formula & space group & measured & method & result \\
\hline
Ca5MgZn8O2N8 & R-3m, rhombohedral & - & r2SCAN & calculated E_g (direct) 1.17 eV \\
GeO2 & P-3m1 & GeO2 (rutile, P42/mnm): band gap = 4.6 eV (single crystal, spectroscopic ellipsometry) & r²SCAN+U & calculated E_g (direct) 4.37 eV \\
SbBO4 & I4_1/amd, tetragonal & - & HSE06 & calculated E_g (direct) 3.72 eV; bandgap calculated with spin–orbit coupling (SOC) 3.69 eV; volumetric mass density 6.11 g/cm^3; formation energy ΔE_cp relative to the most competing phases 104 meV/atom \\
Tl2Te2O7 & Imma & - & HSE06 & calculated E_g (direct) 0.91 eV \\
GaAl2Si4As3 & R3m, rhombohedral & - & r²SCANh & calculated E_g (direct) 1.72 eV; volumetric mass density 3.54 g/cm^3; formation energy ΔE_cp relative to the most competing phases 42 meV/atom \\
SrW2O6 & Pbcn, orthorhombic & - & r²SCAN+U & calculated E_g (direct) 1.54 eV \\
GaSeCl & Pmn2_1, orthorhombic & GaSeCl (phase not stated): density = 3.54 g/cm³ & HSE06+D3 & calculated E_g (direct) 3.91 eV; volumetric mass density 4.05 g/cm^3; formation energy ΔE_cp relative to the most competing phases -30 meV/atom \\
Zn4In5RhV2O18 & C2/m, monoclinic & - & HSE06 & calculated E_g (direct) 2.69 eV; volumetric mass density 6.35 g/cm^3; formation energy ΔE_cp relative to the most competing phases 39 meV/atom \\